DFT results

PBEsol run on NbP [I41md], -3% biaxial strain in the (110) plane finished: V/N = 14.8 A^3/atom
PBE run on hcp Ag [P63/mmc], -2.4% biaxial strain in the (0001) plane finished: V/N = 17.3 A^3/atom [lab value: unstrained Ag (P63/mmc): volume = 17.81 Å³/atom (diffraction)]